First-principles data

Formula & Space group & Case & Theory & Remark & Result & measured \\
\hline
Heusler MnRu$_2$Si & - & - & PET-OMat-S (machine-learned potential) & - & enthalpy of formation -0.5 eV atom⁻¹ & - \\
ordered Ga$_{0.5}$Al$_{0.5}$N & P3m1, No. 156 & at a pressure of 0.5 GPa & DFT (PBE) & - & mean atomic volume 11 Å³/atom & - \\
ordered Sn$_{0.5}$Si$_{0.5}$C & P3m1, No. 156 & - & PBE+D3(BJ) & - & directional harmonic mean hole mass ⟨1/m$_h$*⟩⁻¹ 0.465 m_e & - \\
CoAl$_3$ & P4$_2$/mnm, No. 136 & - & WC & - & DOS within ~0.4 eV of E$_F$ 0.315 states/eV per atom & - \\
Ni$_2$Ge (dinickel germanide) & Pnma, No. 62 & -0.75% isotropic strain within the (001) plane & DFT (PBE) & - & d$_{max}$ from Ni to its first coordination shell 2.785 Å; out-of-plane strain ε$_⊥$ for the (001) orientation 0.776 % & - \\
TiVZn$_6$ & P4/mmm, No. 123 & - & DFT (PBE) & - & enthalpy of formation -0.1 eV atom⁻¹ & - \\
bcc bismuth & - & - & MACE-MPA-0 (machine-learned potential) & - & mean atomic volume 31 Å³/atom & Bi (R-3m): volume 35.38 Å³/atom (diffraction) \\
WMoCuAl$_5$ & P4/mmm, No. 123 & (110) plane strained biaxially by +3%, remaining dimensions unchanged & SevenNet-l3i5 (machine-learned potential) & - & E$_{strain}$ 26.10 meV/atom; average in-plane stress (tensile positive) 8.613 GPa & - \\
MoSbBr & P$\bar{6}$m2, No. 187 & - & DFT-LDA & - & mean atomic volume 21 Å³/atom & - \\
Mg$_5$Zn$_2$S$_7$ & Immm, No. 71 & - & SevenNet-l3i5 (machine-learned potential) & without LO-TO splitting & top zone-centre optical mode 316 cm^-1 & - \\
Mo$_3$NbS$_4$Se$_4$ & P3m1, No. 156 & - & DFT-LDA & - & DOS within ~0.4 eV of E$_F$ 0.203 states/eV per atom & - \\
LuHg & Pm$\bar{3}$m, No. 221 & in the LaHg lattice & WC+SOC & - & DOS within ~0.2 eV of E$_F$ 0.717 states/eV per atom; ⟨v$_F$⟩ 5.223 10⁵ m/s & - \\
Mg$_2$SnZnO$_4$ & I4mm, No. 107 & at a pressure of 6 GPa & DFT (PBEsol) & - & unit-cell parameter a 3.032 Å; unit cell dimension c 19.16 Å; ρ 5.596 g/cm^3; avg. NN distance r$_{NN}$ 2.054 Å; shortest Zn–neighbor distance in the first coordination shell 1.963 Å; d$_{max}$ from Zn to its first coordination shell 2.152 Å & - \\
cubic double perovskite BYNO & - & +1% isotropic strain within the (111) plane & r2SCAN meta-GGA & - & E$_{strain}$ 2.446 meV/atom; average in-plane stress (tensile positive) 2.559 GPa & - \\
β-cobalt aluminide & - & - & WC & - & enthalpy of formation -0.6 eV atom⁻¹ & formation enthalpy -110 kJ/mol \\
CoNiSnSi & P4mm, No. 99 & (001) plane strained biaxially by -1.5%, remaining dimensions unchanged & PBEsol+SOC & doubtful & DOS within ~0.2 eV of E$_F$ 0.513 states/eV per atom & - \\
TaWMo2Se8 & Pmm2 & +3% biaxial strain in the (010) plane & PBE+D3(BJ) & - & mean atomic volume 21 Å³/atom & - \\
NiO (nickel oxide) & - & sheet, -1.2% in-plane uniaxial strain perpendicular to the shortest lattice vector & DFT (PBEsol) & - & magnetic moment per atom 0.5 μ_B/atom & - \\
GeSb$_2$S$_4$ & R3m, No. 160 & - & DFT-LDA & - & enthalpy of formation -0.3 eV atom⁻¹ & - \\
face-centered cubic cobalt & - & - & EAM (force field) & - & mean atomic volume 11 Å³/atom & volume 11.13 Å³/atom (diffraction) \\
Zn2SnGeO6 & R3 & +1.2% biaxial strain in the (0001) plane & DFT-LDA & - & unit-cell parameter a 5.163 Å; unit cell dimension c 13.49 Å; ρ 6.688 g/cm^3; avg. NN distance r$_{NN}$ 1.941 Å; shortest Ge–neighbor distance in the first coordination shell 1.885 Å; d$_{max}$ from Ge to its first coordination shell 1.958 Å & - \\
ErVO$_4$ (erbium orthovanadate) & I$\bar{4}$m2, No. 119 & - & DFT (PBEsol) & - & magnetic moment per atom 0.5 μ_B/atom & - \\
lanarkite (Pb$_2$SO$_5$) & - & -1% isotropic strain within the (001) plane & HSE06@PBE & - & calculated band gap E$_g$ 4.3 eV & - \\
Mg$_5$SnO$_6$ & C2/m, No. 12 & - & SevenNet-0 (machine-learned potential) & without LO-TO splitting & top zone-centre optical mode 541 cm^-1 & - \\